[PET-OMAD-S (machine-learned potential)] GaAl3N4 (space group R3m): volume = 11 Å³/atom
[r2SCAN] Cu₂BiAlOSe₃ (space group #1): volume = 20 Å³/atom
[AM05] Sr₂Cu₂CdO₂S₂ (space group #139): volume = 17 Å³/atom
[PBEsol] K₂NaAgO₂ (space group #115): volume = 17 Å³/atom
[r2SCAN] GaTaO4 (space group Cmmm), +2% uniaxial strain along [010]: volume = 11 Å³/atom
[PBEsol] ZnGeN2 (space group I-42d), -1% biaxial strain in the (001) plane: volume = 11 Å³/atom; vs measured: unstrained ZnGeN2 (Pna21): volume = 11.40 Å³/atom (diffraction)
[HSE06] B₅PAsSb₃ (space group #160), -1.5% biaxial strain in the (10-10) plane: volume = 15 Å³/atom
[MS-B86bl] LiTaN₂ (space group #122): volume = 13 Å³/atom
[r2SCAN+SOC] Pd₂CuSn₄ (space group #166): volume = 21 Å³/atom
[r2SCAN] CaScPt₂Al (space group #119): volume = 20 Å³/atom
[r2SCAN-L] InGaN₂ (space group #160): volume = 14 Å³/atom
[HSE12s+SOC] Al₅Bi₃Se₃ (space group #25): volume = 30 Å³/atom
[HSE06] Y4Hf3ZrP4 (space group C2/m): volume = 21 Å³/atom
[PBEsol] MgGeAs₂O₈ (space group #12): volume = 11 Å³/atom
[r2SCANh] Mg₂Pb₂SnS₅ (space group #160), at 3 GPa: volume = 22 Å³/atom
[CHGNet 0.3.0 (machine-learned potential)] KLiCu₂Br₄ (space group #23), +1% uniaxial strain along [010]: volume = 28 Å³/atom